We ran DFT (r2SCAN) on NiNb4S8 (P63/mmc) and found that its largest atomic moment is 1.23 μB, its magnetisation is 0.09 T, its size of the spin polarisation at Fermi level is 7 % and its lead of parallel spins over the best other order is 29 meV per magnetic atom.
When monoclinic double perovskite La2CoFeO6 is calculated with DFT (r2SCAN), the largest atomic moment is 3.74 μB and the magnetisation is 0.69 T.
When VCl3 (R-3) is calculated with DFT (PBE), the largest atomic moment is 1.75 μB, the magnetisation is 0.21 T, the size of the spin polarisation at Fermi level is 100 % and the lead of parallel spins over the best other order is 0.0 meV per magnetic atom.
When CrRuO4 (P2/c) is calculated with PBE+U, the largest atomic moment is 2.28 μB and the magnetisation is 0.00 T.
Measurements on UAs (Fm-3m) find an ordered moment of 2.2 μB (for U). We ran DFT (PBE) on B2 uranium monoarsenide and found that its largest atomic moment is 2.35 μB, its magnetisation is 0.76 T, its size of the spin polarisation at Fermi level is 76 % and its lead of parallel spins over the best other order is 124 meV per magnetic atom.
We ran r²SCAN+rVV10 on CsCoFeO4 (I-4) and found that its largest atomic moment is 3.73 μB and its magnetisation is 0.84 T.
In experiments on BaFeO3 (cubic perovskite, Pm-3m), the saturation moment per atom is 0.7 μB (powder, in a saturating field, magnetisation). We ran DFT (r2SCAN) on BaFeO3 (P63mc) and found that its largest atomic moment is 3.59 μB, its magnetisation is 0.00 T and its lead of parallel spins over the best other order is -42.3 meV per magnetic atom.
We ran DFT (r2SCAN) on YMn6Ga2Al4 (Amm2) and found that its largest atomic moment is 3.28 μB, its magnetisation is 0.00 T, its size of the spin polarisation at Fermi level is 0.0 % and its lead of parallel spins over the best other order is -135 meV per magnetic atom.
As measured, CoFe2O4 (Fd-3m) has a saturation magnetisation of 0.503 T (298 K). When inverse spinel cobalt ferrite (P4122) is calculated with hybrid DFT (HSE06), the largest atomic moment is 3.98 μB, the magnetisation is 0.48 T and the lead of parallel spins over the best other order is -200 meV per magnetic atom.
Experiment gives Mn2O3 (Pbca) an ordered moment of 4.2 μB (for Mn, 2 K, neutron powder diffraction). We ran r²SCAN+U+rVV10 on dimanganese trioxide (Mn2O3) (Pbcn) and found that its largest atomic moment is 3.29 μB, its magnetisation is 0.00 T and its lead of parallel spins over the best other order is -13.1 meV per magnetic atom.
When lead manganite (PbMnO3) (P4mm) is calculated with r²SCANh, the largest atomic moment is 2.42 μB, the magnetisation is 0.58 T and the lead of parallel spins over the best other order is 2 meV per magnetic atom.
We ran r²SCAN+U on CsCr2F6 (Imma) (remark: the magnetic order is undecided) and found that its largest atomic moment is 3.08 μB, its magnetisation is 0.56 T and its lead of parallel spins over the best other order is 3 meV per magnetic atom.
We ran DFT (r2SCAN) on La3AgNiO6 (R-3c) and found that its largest atomic moment is 1.61 μB, its magnetisation is 0.00 T and its lead of parallel spins over the best other order is -1 meV per magnetic atom.
Experimentally, CrFeCoAl (alloy, Pm-3m) has a saturation moment per atom of 0.5 μB (SQUID magnetometry at 8 K). We ran DFT (r2SCAN) on LiMgPdSn-type CrFeCoAl and found that its largest atomic moment is 2.26 μB, its magnetisation is 0.49 T and its size of the spin polarisation at Fermi level is 82 %.
We ran DFT (r2SCAN) on Lu2MnPt2 (P4/mbm) and found that its largest atomic moment is 4.21 μB, its magnetisation is 0.00 T, its size of the spin polarisation at Fermi level is 0.0 % and its lead of parallel spins over the best other order is -101 meV per magnetic atom.
When NiTcO3 (R3c) is calculated with DFT (r2SCAN), the largest atomic moment is 1.56 μB, the magnetisation is 0.00 T and the lead of parallel spins over the best other order is -133 meV per magnetic atom.